Simulation summary

At the r2SCAN level, B<sub>16</sub>IrO<sub>48</sub>Rh<sub>15</sub> (#148) (remark: or more) shows a hole mass in the lightest direction of 50.00 mₑ and a hole mass in the heaviest direction of 50 mₑ.
At the r2SCAN level, CrGeZr (#62) shows a largest atomic moment of 2.97 μB, a magnetisation of 0.00 T, a size of the spin polarisation at Fermi level of 0.00 % and a lead of parallel spins over the best other order of -210 meV per magnetic atom.
According to DD-RSH-CAM with spin-orbit coupling, Ba<sub>2</sub>O<sub>7</sub>V<sub>2</sub> (#2) has a calculated excess of the least direct gap over the band gap by DD-RSH-CAM of 0.03 eV.
At the a hydrogen-like model (on r2SCAN's band mass) level, a hydrogen interstitial defect (H<sub>i</sub>) in Ga<sub>3</sub>O<sub>5</sub>Rb (#57) (remark: a hydrogen-like estimate) shows a defect's donor level, below the conduction-band bottom of 0.04 eV and a defect's deepest level, from the nearer band edge of 0.04 eV.
At the r2SCAN level, Ag<sub>15</sub>Cd<sub>4</sub>O<sub>20</sub> (#146) shows a net moment of 0.00 μB/atom.
According to r2SCAN+rVV10, a (100)-oriented surface of ordered In<sub>0.75</sub>Ga<sub>0.25</sub>P (#115) has a surface energy of 0.87 J/m2.
According to r2SCAN, Co4GeAs3 (Pm) has a volume of 13.0 Å³/atom.
According to r2SCAN, Hf15NbGe16 (Cm) has a volume of 18.1 Å³/atom.
At the r2SCAN level, Cr<sub>7</sub>O<sub>32</sub>Pb<sub>8</sub>Po (#1) shows a bulk modulus of 44 GPa.
According to r2SCAN, O<sub>5</sub>ReTl<sub>3</sub> (#4) has a calculated least direct gap of 1.67 eV.
At the r2SCAN level, BaLa3Ru7IrB8 (P-1) shows a density of 8.34 g/cm³, an energy above competing phases of 25 meV/atom and a states at Fermi level of 0.37 per eV per atom.
At the r2SCAN+rVV10 level, a (0001)-oriented surface of F<sub>8</sub>S (#148) shows a surface energy of 0.08 J/m2.
According to HSE06, Cs2NaSbCl6 double perovskite (Fm-3m) has a calculated least direct gap of 4.08 eV and a calculated band gap with spin-orbit coupling of 3.79 eV.
At the r2SCAN level, L12 Co<sub>3</sub>Ti (#221) shows a volume of 11.5 Å³/atom. Measurements on it find a volume of 11.80 Å³/atom (diffraction).
According to r2SCAN+rVV10, ordered In<sub>0.5</sub>Al<sub>0.5</sub>Te (#122) has a density of 5.01 g/cm³, an energy above competing phases of 93 meV/atom and a cohesive energy of 3.21 eV/atom.
According to HSE06, Th2HfO6 (Immm) has a calculated least direct gap of 5.69 eV.